DFT results

Sr3GaP3 in Cmce was studied in r2SCAN+rVV10, where its Vzz(Ga) equals 2.35 ×10²¹ V/m², its ηQ(Ga) equals 0.98, its abs(CQ) for Ga equals 9.71 MHz and its maximum gallium nuclear quadrupole resonance (NQR) frequency equals 5.58 MHz. Within r2SCAN, Hf3Fe8Zn in R3m is found to have a N(EF) with SOC of 0.74 per eV per atom and a binding energy per atom relative to free atoms (SOC included) of 4.86 eV per atom. Within r2SCAN+rVV10 shifted to the HSE06 gap, KBaVS4 in P21/m is found to have a theoretical excess of the optical onset over the energy gap of 0.21 eV, a direct absorption onset at α = 10 μm⁻¹ of 2.88 eV, a linear absorption coefficient (direct transitions, 589 nm) of 0.00 per μm and an ideal solar cell efficiency for a 0.5 μm thick absorber with direct absorption only of 8.4 %. LiTl3Mo2O8 in P63mc was studied in r2SCAN, where its average Bader charge of Li equals 0.90 e, its average Bader charge of Tl equals 0.82 e, its average Bader charge of Mo equals 2.67 e and its average Bader charge of O equals -1.09 e. Within r2SCAN+rVV10, C14H26NiO6 in P-1 is found to have a C45 of 3.1 GPa, a C46 of 1.2 GPa and a C56 of 3.7 GPa. Pd5AgAs in P4/mmm was studied in r2SCAN, where its dNN(Pd–As) equals 2.48 angstrom and its dNN(Pd–Ag) equals 2.83 angstrom. Sr2YBiCu2O7 in Ima2 was studied in HSE06, where its highest Cu on-site moment magnitude within atom-centered spheres equals 0.68 μ_B. MgMnV4O12 in C2 was studied in r2SCAN+U, where its average Bader charge of Mg equals 1.78 e, its average Bader charge of Mn equals 1.67 e, its average Bader charge of V equals 2.32 e and its average Bader charge of O equals -1.06 e. Zr3In7 in C2/m was studied in r2SCAN, where its density of states at the Fermi level equals 0.44 per eV per atom. Within r2SCAN, Y2NiCuC in P4/mmm is found to have a number of electrons in occupied 2p states per C atom of 3.5 and an EF-referenced center of mass of the occupied C 2p partial DOS of -3.62 eV. Within r2SCAN+rVV10, Rb2IF in P4/nmm is found to have a valence-band separation Ev1 − Ev2 of 0.00 eV. Within r2SCAN, WFe3Ni12 in P4/mmm is found to have a N(EF) with SOC of 0.57 per eV per atom and a binding energy per atom relative to free atoms (SOC included) of 4.84 eV per atom. Within r2SCAN, TiMoAs in P-62m is found to have a formation energy of -0.67 eV per atom. Within r2SCAN, BaLaPt8B2 in P6/mmm is found to have a real part of the dielectric function at 633 nm of -1.8 and an Im(ε) at 633 nm of 24. Within HSE06, CsLuS2 in R-3m is found to have a theoretical minimum direct band gap of 3.75 eV and a bandgap calculated with spin–orbit coupling (SOC) of 2.90 eV. YZn3Ga2 in Immm was studied in r2SCAN, where its unscreened plasma frequency equals 3.82 eV, its Fermi-surface rms average of vF equals 6.77 ×10⁵ m/s, its electrical resistivity times electron MFP equals 25.5 ×10⁻¹⁶ Ω m², its minimum plasma frequency equals 3.32 eV, its largest principal value of ωp equals 4.18 eV and its resistivity × MFP along the best axis equals 20.4 ×10⁻¹⁶ Ω m². Within r2SCAN, Yb2Cd(BO3)2 in C2/m is found to have a real part of the dielectric function at 633 nm of 2.6 and an Im(ε) at 633 nm of 1.2. Within r2SCAN, EuTiN2 in Pmmn is found to have an abs(CQ) for Ti of 11.8 MHz and a maximum titanium nuclear quadrupole resonance (NQR) frequency of 2.43 MHz. Within r2SCAN, HfO2 in Pmn21 is found to have a conduction-band effective mass of 1.20 m_0. Within r2SCAN, LaNi2Ge2 in I4/mmm is found to have a theoretical energy band gap of 0.00 eV. In the lab, it shows a band gap of 0 eV (a metal, no gap). CdAl2B28 in P1 was studied in r2SCAN, where its conduction-band effective mass equals 0.81 m_0. ZnVP2O7 in P-1 was studied in r2SCAN+U, where its convex hull distance ΔE_hull equals 21 meV/atom and its volumetric mass density equals 3.95 g/cm^3. Cs2Cu(SeO4)2 in P-1 was studied in r2SCAN+U, where its volume equals 21.1 Å3/atom. Ba2Pd3ZnGa4 in P-4m2 was studied in r2SCAN, where its hyperbolic window width equals 0.00 eV and its average interband ε₂ between 800 and 2500 nm equals 39.